Calculated properties

Calculations on orthorhombic Zr₂PbBaO₆ [Pmm2] (-1% uniaxial strain parallel to [010]) with GGA-PBEsol yield a volume of 14.5 Å³ per atom. With revPBE+D3(BJ), we obtain for monoclinic silicon disulfide [P2₁/c] a volume of 20.9 Å³ per atom. Measurements on SiS2 (I-42d) find a volume of 21.34 Å³/atom (diffraction). Calculations on tetragonal ordered Cd₀.₄Zn₀.₆O [I-4m2] with GGA-PBEsol yield a volume of 13.5 Å³ per atom. Calculations on hexagonal lead(II) chloride [P6₃mc] with rev-vdW-DF2 yield a volume of 30.6 Å³ per atom. Experimentally, PbCl2 (Pnma) has a volume of 25.91 Å³/atom (diffraction). With DFT-LDA, we obtain for ZrTiO4 [Cmmm] (-1.5% uniaxial strain along [001]) a volume of 11.2 Å³ per atom. Calculations on rhombohedral PbInTe [R-3m] with rev-vdW-DF2 yield a volume of 38.3 Å³ per atom. With GGA-PBEsol, we obtain for cubic bismuth scandate [Pm-3m] (at 5 gigapascals) a volume of 12.6 Å³ per atom. As measured, BiScO3 (C2) at ambient pressure has a volume of 13.73 Å³/atom (diffraction). With PET-OMAD-S (machine-learned potential), we obtain for monoclinic In₄PO₄I [C2/m] (+3% uniaxial strain parallel to [100]) a volume of 19.1 Å³ per atom. With r²SCAN, we obtain for Ge2STe [P4/mmm] (at 1.5 GPa) a volume of 22.7 Å³ per atom. Calculations on trigonal Ga₃InSe₂S₂ [P3m1] (at 4 gigapascals) with PET-OMAD-S+D3(BJ) (machine-learned potential) yield a volume of 20.9 Å³ per atom. With PET-OMat-S (machine-learned potential), we obtain for orthorhombic Ni₄IrSi₁₀ [Immm] a volume of 13.8 Å³ per atom. With MACE-MPA-0 (machine-learned potential), we obtain for C15 dysprosium dialuminide (remark: not the ground state) a volume of 20.4 Å³ per atom. Calculations on beta-silicon nitride [P6₃/m] with PET-OMat-S+D3(BJ) (machine-learned potential) yield a volume of 10.4 Å³ per atom. Experimentally, it has a volume of 10.39 Å³/atom (200 K, diffraction). With PBE+D3(BJ), we obtain for monoclinic TaWS₃Se [Pm] a volume of 18.8 Å³ per atom. Calculations on rhombohedral GaInAl₂O₆ [R3] (+1.6% uniaxial strain parallel to [11-20]) with PET-OMAD-S+D3(BJ) (machine-learned potential) yield a volume of 9.6 Å³ per atom. Calculations on rhombohedral potassium hexafluoroarsenate [R-3] with SevenNet-l3i5 (machine-learned potential) yield a volume of 18.3 Å³ per atom. When KAsF6 (R-3m) is measured, the volume is 14.11 Å³/atom (diffraction).